DFT results

| Compound | Space group | Method | Result | experimental value |
|---|---|---|---|---|
| MoRu₃ | Fm-3m, No. 225 | PBE | D_calc 11.27 g cm⁻³; mean NN distance 2.673 Å; unit cell dimension a 6.173 Å; mean bond length at the Mo site for 8-fold coordination 2.673 Å; mean bond length at the Ru site for 8-fold coordination 2.673 Å | - |
| SnPb₃S₄ | Pm-3m, No. 221 | r²SCAN | D_calc 6.880 g cm⁻³; mean NN distance 2.970 Å; unit cell dimension a 5.941 Å; mean bond length at the Pb site for 6-fold coordination 2.970 Å; mean bond length at the Sn site for 6-fold coordination 2.970 Å | - |
| Ge₂Sb₂S₅ | Cm, No. 8 | LDA | D_calc 4.620 g cm⁻³; mean NN distance 2.539 Å; unit cell dimension a 12.07 Å; length of lattice vector b 5.371 Å; c 8.524 Å; cell angle beta (conventional cell) 134.4 degrees | - |
| BaSrTi2O6 | Fm-3m | PBEsol | D_calc 5.646 g cm⁻³; mean NN distance 2.135 Å; unit cell dimension a 7.885 Å; mean bond length at the Sr site for 12-fold coordination 2.788 Å; mean bond length at the Ba site for 12-fold coordination 2.788 Å | - |
| Nb2Mo2S3Se2Te3 | Pm | PBE+D3(BJ) | D_calc 6.692 g cm⁻³; mean NN distance 2.511 Å; unit cell dimension a 5.861 Å; length of lattice vector b 3.391 Å; c 12.77 Å; cell angle beta (conventional cell) 97.36 degrees | - |
| TiBr4 | P2/c | PBE+D3(BJ) | D_calc 4.165 g cm⁻³; mean NN distance 2.420 Å; unit cell dimension a 6.468 Å; length of lattice vector b 7.595 Å; c 6.270 Å; cell angle beta (conventional cell) 107.9 degrees | TiBr4 (cubic, Pa-3): density = 3.38 g/cm³ (X-ray diffraction) |
| Ti₂TaNbSi₈ | Pm, No. 6 | r²SCAN | D_calc 5.657 g cm⁻³; mean NN distance 2.498 Å; unit cell dimension a 7.082 Å; length of lattice vector b 3.576 Å; c 7.114 Å; cell angle beta (conventional cell) 104.4 degrees | - |
| Ag₃Ir | Pm-3m, No. 221 | PBE | D_calc 12.78 g cm⁻³; mean NN distance 2.873 Å; unit cell dimension a 4.062 Å; mean bond length at the Ir site for 12-fold coordination 2.873 Å; mean bond length at the Ag site for 12-fold coordination 2.873 Å | - |
| In₂AlGaS₂Te₂ | C2, No. 5 | PBE | D_calc 4.471 g cm⁻³; mean NN distance 2.605 Å; unit cell dimension a 10.80 Å; length of lattice vector b 8.519 Å; c 6.498 Å; cell angle beta (conventional cell) 126.7 degrees | - |
| Mg₃ZnS₃Se | Pmm2, No. 25 | r²SCAN | D_calc 2.878 g cm⁻³; mean NN distance 2.417 Å; unit cell dimension a 3.996 Å; length of lattice vector b 8.042 Å; c 5.628 Å; mean bond length at the Zn site for 4-fold coordination 2.369 Å | - |
| Hf₂Sn₂Te₃SSe₄ | P1, No. 1 | r²SCAN | D_calc 5.171 g cm⁻³; mean NN distance 2.548 Å; unit cell dimension a 6.942 Å; length of lattice vector b 7.103 Å; c 8.847 Å; mean bond length at the S site for 2-fold coordination 2.410 Å | - |
| Ga2BSbP2 | P1 | LDA | D_calc 5.019 g cm⁻³; mean NN distance 2.149 Å; unit cell dimension a 6.337 Å; length of lattice vector b 6.469 Å; c 6.496 Å; mean P NN distance 1.993 Å | - |
| Ru₉Hg₃BC₂ | P-3m1, No. 164 | PBE | D_calc 12.23 g cm⁻³; mean NN distance 2.220 Å; unit cell dimension a 5.827 Å; c 7.139 Å; mean bond length at the C site for 6-fold coordination 2.046 Å; mean bond length at the B site for 6-fold coordination 2.090 Å | - |
| Ta3WMo2 | Amm2 | r²SCAN | D_calc 15.14 g cm⁻³; mean NN distance 2.728 Å; unit cell dimension a 3.208 Å; length of lattice vector b 4.644 Å; c 13.53 Å; mean bond length at the W site for 8-fold coordination 2.789 Å | - |
| Nb₆SiC₂N₃ | Amm2, No. 38 | r²SCAN | D_calc 7.444 g cm⁻³; mean NN distance 2.262 Å; unit cell dimension a 5.981 Å; length of lattice vector b 2.986 Å; c 16.28 Å; mean bond length at the C site for 6-fold coordination 2.274 Å | - |
| Y₂Sc₃AlN₆ | Pmmm, No. 47 | PBE | D_calc 4.771 g cm⁻³; mean NN distance 2.265 Å; unit cell dimension a 3.255 Å; length of lattice vector b 4.638 Å; c 9.770 Å; mean bond length at the Sc site for 6-fold coordination 2.308 Å | - |
| Pd4SiGe3 | Pm | PBEsol | D_calc 8.986 g cm⁻³; mean NN distance 2.473 Å; unit cell dimension a 5.734 Å; length of lattice vector b 3.491 Å; c 6.200 Å; cell angle beta (conventional cell) 90.05 degrees | - |
| TaNb | Pm-3m, No. 221 | PBE | D_calc 12.50 g cm⁻³; mean NN distance 2.869 Å; mean bond length at the Nb site for 8-fold coordination 2.869 Å; mean bond length at the Ta site for 8-fold coordination 2.869 Å | - |
| ZnCd₃S₃Se | Cm, No. 8 | PBEsol | D_calc 4.970 g cm⁻³; mean NN distance 2.443 Å; unit cell dimension a 15.13 Å; length of lattice vector b 4.066 Å; c 7.098 Å; cell angle beta (conventional cell) 117.9 degrees | - |
| SnCSi₁₀ | Pm, No. 6 | PBE | D_calc 2.934 g cm⁻³; mean NN distance 2.236 Å; mean bond length at the Sn site for 4-fold coordination 2.579 Å; mean bond length at the C site for 4-fold coordination 2.039 Å | - |
| Ti₂NbVO₈ | C222, No. 21 | PBE | D_calc 4.229 g cm⁻³; mean NN distance 1.965 Å; unit cell dimension a 5.447 Å; length of lattice vector b 9.733 Å; c 5.446 Å; mean bond length at the V site for 6-fold coordination 1.988 Å | - |
| copper tantalum selenide (Cu₃TaSe₄) | P-43m, No. 215 | PBEsol | D_calc 6.573 g cm⁻³; mean NN distance 2.428 Å; unit cell dimension a 5.579 Å; mean bond length at the Se site for 4-fold coordination 2.430 Å | a = 5.664 Å (powder) |
| GaScAl2B2N6 | Cm | PBE | D_calc 3.599 g cm⁻³; mean NN distance 1.722 Å; unit cell dimension a 10.96 Å; length of lattice vector b 2.966 Å; c 7.894 Å; cell angle beta (conventional cell) 99.71 degrees | - |
| MgCdZn₂Se₂S₂ | Cm, No. 8 | PBEsol | D_calc 4.426 g cm⁻³; mean NN distance 2.395 Å; unit cell dimension a 14.77 Å; length of lattice vector b 4.029 Å; c 6.972 Å; cell angle beta (conventional cell) 117.7 degrees | - |